First-principles data

Within r²SCAN, ordered In₀.₃₇₅Al₀.₆₂₅Sb [Cm, No. 8] (+2% biaxial strain in the (010) plane) is found to have a calculated band gap of 0.88 eV.
GaIn₂ScO₆ [P-6m2, No. 187] (at 6 GPa) was studied in DFT-LDA, where its calculated band gap equals 1.76 eV.
4H-SiC [P63mc] (+2.4% biaxial strain in the (0001) plane, other dimensions held) was studied in GW (G0W0@PBE), where its calculated band gap equals 2.97 eV. Measurements on unstrained SiC (4H, P63mc) find a band gap of 3.3 eV (indirect).
Within GGA-PBEsol, ordered HfW₀.₅Mo₀.₅N₂ [C2/m, No. 12] (at 3 GPa) is found to have a calculated band gap of 0.00 eV.
Within HSEsol, GaAs [F-43m] (on the lattice of GaP) is found to have a calculated band gap of 1.82 eV. When unstrained GaAs (zincblende, F-43m) is measured, the band gap is 1.42 eV (300 K, spectroscopic ellipsometry).
Within r²SCAN, Fe [I4/mmm] (-1.5% biaxial strain in the (001) plane, other dimensions held) is found to have a calculated band gap of 0.00 eV. In the lab, unstrained Fe (phase not stated) shows a band gap of 0 eV (a metal, no gap).
Within PBE+D3(BJ), ordered W₀.₅Mo₀.₅S₁.₅Se₀.₅ [Cm, No. 8] (-3% biaxial strain in the (100) plane, other dimensions held) is found to have a calculated band gap of 0.76 eV.
tetragonal PTO [P4mm, No. 99] (+0.8% biaxial strain in the (001) plane) was studied in HSE03, where its calculated band gap equals 2.61 eV.
Within HSE, Sn2CO6 [C222] is found to have a calculated band gap of 3.51 eV.
Within HSE06@PBE, AlInO₃ [R3c, No. 161] (-1% uniaxial strain along [1-100]) is found to have a calculated band gap of 4.10 eV.
Within GGA-PBEsol, Co4TiGe [P-6m2] is found to have a calculated band gap of 0.00 eV.
Within HSE06@PBE, sodium tantalate [R-3, No. 148] is found to have a calculated band gap of 6.58 eV. Measurements on NaTaO3 (orthorhombic, Pnma) find a band gap of 4.1 eV (direct).
Within PBE+D3, LiPF6 [R-3] is found to have a calculated band gap of 7.96 eV.
Within r²SCAN, ordered SnSi₂.₅Ge₂.₅C [R3m, No. 160] (-1% uniaxial strain along [0001]) is found to have a calculated band gap of 0.00 eV.
LaBN₂ [P-1, No. 2] (+3% biaxial strain in the (010) plane, other dimensions held) was studied in GGA-PBEsol (remark: doubtful: the k-points may have missed a band edge, or a crossing of bands), where its calculated band gap equals 2.10 eV.
Within PW91, Ge₂SiC₃ [Cm, No. 8] is found to have a calculated band gap of 0.00 eV.